PET-OMAD-S (machine-learned potential) gives KYS2 in R-3m, no. 166 (-1% biaxial strain in the (11-20) plane) a mean atomic volume of 24.6 Å^3/atom. Experiment gives unstrained KYS2 (R-3m) a volume of 25.54 Å³/atom (293 K, diffraction).